Li2EuTe2 (space group P-3m1) by r²SCAN+rVV10 (remark: the magnetic order is undecided) -> largest atomic moment 6.92 μB, magnetisation 0.59 T, lead of parallel spins over the best other order 0.0 meV per magnetic atom
ThCoH4 (space group P2_1/m) by r²SCAN+rVV10 -> largest atomic moment 0.83 μB, magnetisation 0.00 T, size of the spin polarisation at Fermi level 0.0 %, lead of parallel spins over the best other order -37 meV per magnetic atom
K5GdO4 (space group Pmmn) by DFT (r2SCAN) (remark: the magnetic order is undecided) -> largest atomic moment 6.81 μB, magnetisation 0.37 T, lead of parallel spins over the best other order 0.0 meV per magnetic atom
LiLa2Rh2 (space group P4/mbm) by DFT (r2SCAN) (remark: the magnetic order is undecided) -> largest atomic moment 0.05 μB, magnetisation 0.04 T, size of the spin polarisation at Fermi level 8 %, lead of parallel spins over the best other order 1 meV per magnetic atom
GeW6Mo12Se36 (space group P-3m1) by r²SCAN+rVV10 (remark: the magnetic order is undecided) -> largest atomic moment 0.24 μB, magnetisation 0.02 T, size of the spin polarisation at Fermi level 50 %
La2AlGe (space group Amm2) by DFT-PBE -> largest atomic moment 0.07 μB, magnetisation 0.04 T, size of the spin polarisation at Fermi level 17 %, lead of parallel spins over the best other order 1 meV per magnetic atom
Cr2Fe3GaGe (space group Cmmm) by DFT (r2SCAN) -> largest atomic moment 2.82 μB, magnetisation 0.35 T, size of the spin polarisation at Fermi level 25 %, lead of parallel spins over the best other order -81.6 meV per magnetic atom
CeCo2Ge2 (space group I4/mmm) by DFT (r2SCAN) -> largest atomic moment 1.05 μB, magnetisation 0.14 T, size of the spin polarisation at Fermi level 17 %, lead of parallel spins over the best other order -29 meV per magnetic atom
Co2TiSi (space group Fm-3m) by DFT (r2SCAN) -> largest atomic moment 1.17 μB, magnetisation 0.50 T, size of the spin polarisation at Fermi level 100 %, lead of parallel spins over the best other order 144 meV per magnetic atom [measured: saturation moment per atom = 0.4725 μB (polycrystal, 2 K, SQUID-VSM saturation magnetization)]
Yb2MgSi2 (space group P4/mbm) by r²SCAN+rVV10 -> largest atomic moment 0.33 μB, magnetisation 0.00 T, size of the spin polarisation at Fermi level 0.0 %, lead of parallel spins over the best other order -5 meV per magnetic atom
potassium tetrafluoronickelate(II) (K2NiF4) (space group I4/mmm) by r²SCAN+rVV10 -> largest atomic moment 1.68 μB, magnetisation 0.00 T, lead of parallel spins over the best other order -83 meV per magnetic atom [measured: ordered moment = 2 μB (K2NiF4 type, for Ni)]
U2Fe4GeSi3 (space group Amm2) by DFT (r2SCAN) -> largest atomic moment 2.60 μB, magnetisation 0.33 T, size of the spin polarisation at Fermi level 33 %, lead of parallel spins over the best other order -63 meV per magnetic atom
ZrVGe (space group I4/mmm) by DFT (r2SCAN) -> largest atomic moment 1.26 μB, magnetisation 0.00 T, size of the spin polarisation at Fermi level 0.0 %, lead of parallel spins over the best other order -48 meV per magnetic atom
GdNbB4 (space group P6/mmm) by DFT (r2SCAN) -> largest atomic moment 7.00 μB, magnetisation 1.29 T, size of the spin polarisation at Fermi level 12 %, lead of parallel spins over the best other order 6 meV per magnetic atom
ScHfCo2 (space group Fm-3m) by DFT (r2SCAN) -> largest atomic moment 1.23 μB, magnetisation 0.21 T, size of the spin polarisation at Fermi level 62 %, lead of parallel spins over the best other order 73 meV per magnetic atom
K3W2Co4As6 (space group Immm) by DFT (r2SCAN) (remark: the magnetic order is undecided) -> largest atomic moment 1.38 μB, magnetisation 0.19 T, size of the spin polarisation at Fermi level 46 %, lead of parallel spins over the best other order 4 meV per magnetic atom
Fe3Pd2CuSb3 (space group Pm) by DFT (r2SCAN) -> largest atomic moment 3.06 μB, magnetisation 0.25 T, size of the spin polarisation at Fermi level 5 %, lead of parallel spins over the best other order -46 meV per magnetic atom
GdIBr2 (space group C2/m) by r²SCAN+rVV10 -> largest atomic moment 6.97 μB, magnetisation 0.00 T, lead of parallel spins over the best other order -2 meV per magnetic atom
BiMnSbO6 (space group P312) by r²SCAN+U -> largest atomic moment 2.63 μB, magnetisation 0.00 T, lead of parallel spins over the best other order -6 meV per magnetic atom
Gd2CI2 (space group P-3m1) by r²SCAN+rVV10 (remark: the magnetic order is undecided) -> largest atomic moment 6.98 μB, magnetisation 0.00 T, lead of parallel spins over the best other order -1 meV per magnetic atom
B2 neptunium monotelluride by r²SCAN+rVV10 -> largest atomic moment 4.26 μB, magnetisation 1.03 T, size of the spin polarisation at Fermi level 52 %, lead of parallel spins over the best other order 123 meV per magnetic atom
SrEuF4 (space group P4/mmm) by DFT (r2SCAN) (remark: the magnetic order is undecided) -> largest atomic moment 6.79 μB, magnetisation 0.84 T, lead of parallel spins over the best other order 0.0 meV per magnetic atom
Li3Ba3Cu2P2 (space group R3m) by DFT (r2SCAN) -> largest atomic moment 0.08 μB, magnetisation 0.03 T, size of the spin polarisation at Fermi level 38 %
La2RhSi2 (space group C2/m) by DFT (r2SCAN) -> largest atomic moment 0.18 μB, magnetisation 0.00 T, size of the spin polarisation at Fermi level 0.0 %, lead of parallel spins over the best other order -4 meV per magnetic atom
CaRu (space group P4/mmm) by r²SCAN+rVV10 -> largest atomic moment 1.29 μB, magnetisation 0.00 T, size of the spin polarisation at Fermi level 0.0 %, lead of parallel spins over the best other order -184.4 meV per magnetic atom
UFe2Si2 (space group I4/mmm) by DFT (r2SCAN) -> largest atomic moment 2.53 μB, magnetisation 0.32 T, size of the spin polarisation at Fermi level 21 %, lead of parallel spins over the best other order -5 meV per magnetic atom
EuScBi (space group I4/mmm) by r²SCAN+rVV10 -> largest atomic moment 6.98 μB, magnetisation 1.06 T, size of the spin polarisation at Fermi level 76 %, lead of parallel spins over the best other order 70 meV per magnetic atom
ThIr3B2 (space group P6/mmm) by r²SCAN+rVV10 -> largest atomic moment 0.11 μB, magnetisation 0.03 T, size of the spin polarisation at Fermi level 10 %, lead of parallel spins over the best other order 5.4 meV per magnetic atom
USn2Sb (space group P4/mmm) by DFT (r2SCAN) -> largest atomic moment 2.49 μB, magnetisation 0.00 T, size of the spin polarisation at Fermi level 0.0 %, lead of parallel spins over the best other order -99 meV per magnetic atom
KGdBr4 (space group P2/m) by r²SCAN+rVV10 -> largest atomic moment 6.97 μB, magnetisation 0.00 T, lead of parallel spins over the best other order -1 meV per magnetic atom
Pt7AuO16 (space group C2/m) by hybrid DFT (HSE06) -> largest atomic moment 0.37 μB, magnetisation 0.05 T, lead of parallel spins over the best other order 1 meV per magnetic atom
NpCdSn2 (space group P4/mmm) by DFT (r2SCAN) -> largest atomic moment 3.83 μB, magnetisation 0.00 T, size of the spin polarisation at Fermi level 0.0 %, lead of parallel spins over the best other order -85.2 meV per magnetic atom